ScZn3P3 [R3m] | r²SCAN | energy of formation: -0.67 eV/atom
β-ZrNI | r2SCAN+D4 | density: 6.03 g/cm³ | energy above competing phases: 25 meV/atom; vs measured: ZrNI (FeOCl type, Pmmn): density = 5.31 g/cm³ (X-ray density, X-ray powder diffraction)
TaNb<sub>2</sub>SnH (tantalum niobium tin hydride) [Ama2] | r²SCAN | density: 10.50 g/cm³ | energy above competing phases: -7 meV/atom | cohesive energy: 5.54 eV/atom | states at Fermi level: 0.26 per eV per atom
RbAuTe [Cmcm] | r2SCAN+rVV10 | volume: 36.8 Å³/atom; vs measured: RbAuTe (P63/mmc): volume = 32.81 Å³/atom (diffraction)
ReSi [P213] | PBEsol | phonon-limited resistivity at 300 K: 61.3 μΩ cm
Mg3B4 [Immm] | r²SCAN | energy of formation: -0.06 eV/atom
C1 I2 Sc2 [R-3m] | r2SCAN+rVV10 | volume: 23.2 Å³/atom
NiCu<sub>6</sub>H<sub>2</sub> (nickel copper hydride) [R-3m] | r²SCAN | energy of formation: 0.03 eV/atom
TiTcSb [I4/mmm] | r²SCAN | density: 7.90 g/cm³ | energy above competing phases: 16 meV/atom | cohesive energy: 4.94 eV/atom | states at Fermi level: 0.54 per eV per atom
γ-MnO<sub>2</sub> [C2/m] | r2SCAN+U | density: 4.97 g/cm³; vs measured: MnO2 (pyrolusite, P42/mnm): density = 5.08 g/cm³
Th<sub>2</sub>Ge (thorium germanide) [I4/mcm] | r²SCAN | logarithmic mean energy of the phonons that couple in r2SCAN: 10.4 meV | product of λ and the phonons' mean square energy: 40 meV²
TlGaCl<sub>4</sub> (thallium gallium chloride) [I4<sub>1</sub>/a] | HSE06 | calculated least direct gap: 5.30 eV
Sr<sub>6</sub>HgRe<sub>12</sub>O<sub>48</sub> (strontium mercury rhenium oxide) [P422] | r2SCAN, of the electrons alone, at long wavelengths | refractive index: 1.596 | birefringence: 0.020
NaRa [Pm-3m] | PBEsol with the coupling to phonons | Sommerfeld coefficient γ: 6.50 mJ/(mol K²)
Cd1 Cl2 O2 Pb2 [C2/m] | r2SCAN+rVV10 | energy of formation: -1.43 eV/atom
beta-CuGaO<sub>2</sub> | r2SCAN+rVV10 | net moment: 0.00 μB/atom
Al2 B2 O7 Sn1 [R-3] | r2SCAN+rVV10 (remark: without LO-TO splitting) | top optical phonon: 1284 cm-1
γ2′-AuCd | anisotropic Eliashberg theory in PBEsol | superconducting temperature by anisotropic Eliashberg theory: 0.1 K
Ar1 H2 Se4 Ti1 [Pmn2<sub>1</sub>], element: Se | r²SCAN | mean screening shift of Se 3d5/2: 0.69 eV
cubic perovskite CsSnBr<sub>3</sub> | r²SCAN | electronic permittivity: 6.82
Rb<sub>2</sub>PdAs<sub>2</sub> (rubidium palladium arsenide) [Cmcm] | r2SCAN+rVV10 | volume: 30.0 Å³/atom
PrPd2Hg4Tl3 intermetallic [I-4m2] | PBEsol, quasi-harmonic to first order | mean linear thermal expansion at 300 K by PBEsol: 18.7 10⁻⁶/K | mean Grüneisen parameter at 300 K by PBEsol: 2.19 | thermal pressure coefficient at 300 K by PBEsol: 3.83 MPa/K
In1 Si1 Te3 [P-31m] | G0W0@r2SCAN (with r2SCAN's spin-orbit coupling added) | calculated least direct gap by G0W0 with spin-orbit coupling: 1.32 eV | calculated excess of the least direct gap over the band gap by G0W0 with spin-orbit coupling: 0.38 eV
intermetallic Sc<sub>2</sub>RhIr [Fm-3m] | phonons alone in r2SCAN, at 300 K | mean free path of electrons at 300 K in r2SCAN: 53.3 nm
Ni<sub>3</sub>HgBiS<sub>2</sub> (nickel mercury bismuth sulfide) [R-3m] | PBEsol | energy of formation: -0.33 eV/atom
La2SI [R-3m] | anisotropic Eliashberg theory in PBEsol | superconducting temperature by anisotropic Eliashberg theory: 1.0 K
platinum copper boride (Pt2CuB) [R3m] | r²SCAN | net moment: 0.00 μB/atom
CsPbF<sub>3</sub> (cesium lead fluoride) [Amm2] | r2SCAN+rVV10 | bulk modulus: 34 GPa
Pd2TiIn [Fm-3m] | r²SCAN | energy of formation: -0.62 eV/atom
intermetallic PtPb<sub>2</sub> [Pa-3] | anisotropic Eliashberg theory in PBEsol | superconducting temperature by anisotropic Eliashberg theory: 3.0 K
NiGeSi2 [P-3m1] | r2SCAN+rVV10 | net moment: 0.00 μB/atom
BiCuS2 [Cmc21] | r²SCAN (remark: without LO-TO splitting) | top optical phonon: 320 cm-1